Computed values

At the HSE06 hybrid DFT level, ordered Ga$_{0.125}$Al$_{0.875}$As in Amm2 shows a calculated widest gap near the Fermi level of 2.085 eV and a calculated gap between filled and empty levels of 2.085 eV. At the PBEsol+D3(BJ) level, ordered Ga$_{0.4}$Al$_{0.6}$P$_{0.8}$As$_{0.2}$ in Imm2 shows a calculated widest gap near the Fermi level of 1.390 eV and a calculated gap between filled and empty levels of 1.390 eV. At the r2SCAN meta-GGA level, a neutral native Au interstitial in K$_{4}$AgAuP$_{2}$ in C2/m (32-atom cell) shows a calculated widest gap near the Fermi level of 0.741 eV and a calculated gap between filled and empty levels of 0.000 eV. At the DFT (PBEsol) level, Rb substituting for Cs in CsF2 in I4/mmm (1 in 18) shows a calculated widest gap near the Fermi level of 1.811 eV and a calculated gap between filled and empty levels of 1.811 eV. At the HSE06 hybrid DFT level, Te substituting for As in Al4P2AsSb in Amm2 (1 in 6) shows a calculated widest gap near the Fermi level of 0.887 eV and a calculated gap between filled and empty levels of 0.000 eV. At the HSE06 hybrid DFT level, a Zn dopant on a B site in chalcopyrite CuBSe$_{2}$ in I$\bar{4}$2d (1 in 8) shows a calculated widest gap near the Fermi level of 2.486 eV and a calculated gap between filled and empty levels of 0.000 eV. According to DFT-LDA, a Ge dopant on an O site (next to 3 Nb) in B-Nb$_{2}$O$_{5}$ (1 in 20) has a calculated widest gap near the Fermi level of 1.813 eV and a calculated gap between filled and empty levels of 0.270 eV. Experiment gives Nb2O5 (phase not stated) a band gap of 3.4 eV (n-type). At the HISS+SOC level, Ca$_{2}$LaBiO$_{6}$ in R$\bar{3}$ shows a calculated widest gap near the Fermi level of 4.678 eV and a calculated gap between filled and empty levels of 4.678 eV. According to HSE06 hybrid DFT, a neutral Ge vacancy in CdZnGeO4 in I212121 (28-atom cell) has a calculated widest gap near the Fermi level of 2.193 eV, a calculated gap between filled and empty levels of 2.193 eV, a net spin moment of the cell of 4 μB and a largest spin moment on one atom of 0.761 μB. According to DFT (PBEsol), a W dopant on a Ge site in chalcopyrite-type ZnGeP$_{2}$ (1 in 10) (remark: doubtful) has a calculated widest gap near the Fermi level of 0.395 eV. As measured, undoped ZnGeP2 (I-42d) has a band gap of 2.0 eV (single crystal, absorption edge and electroreflectance). According to r2SCAN meta-GGA, a neutral F vacancy (3-fold site) in CaAg$_{2}$GeF$_{8}$ in Cmmm (24-atom cell) has a calculated widest gap near the Fermi level of 0.800 eV and a calculated gap between filled and empty levels of 0.000 eV. At the HISS level, rutile PbO$_{2}$ shows a calculated widest gap near the Fermi level of 1.234 eV and a calculated gap between filled and empty levels of 1.234 eV. In experiments on it, the optical gap is 1.7 eV (β). At the HSE06 hybrid DFT level, Sc$_{3}$In$_{2}$Al$_{2}$N$_{7}$ in R3m shows a calculated widest gap near the Fermi level of 2.031 eV and a calculated gap between filled and empty levels of 2.031 eV. According to DD-RSH-CAM, a Cl dopant on an O site in zinc-blende BeO (1 in 27) has a calculated widest gap near the Fermi level of 9.805 eV and a calculated gap between filled and empty levels of 0.000 eV. When undoped BeO (wurtzite, P63mc) is measured, the band gap is 10.6 eV. According to HSE06+D3(BJ), Cd2Sn4Zn2O7N in P1 (close pair) has a calculated widest gap near the Fermi level of 1.359 eV and a calculated gap between filled and empty levels of 1.359 eV. At the GW (G0W0 from r²SCAN) level, a Se dopant on a Cd site in CdCN$_{2}$ in R$\bar{3}$m (1 in 8) shows a calculated widest gap near the Fermi level of 3.420 eV and a calculated gap between filled and empty levels of 3.420 eV.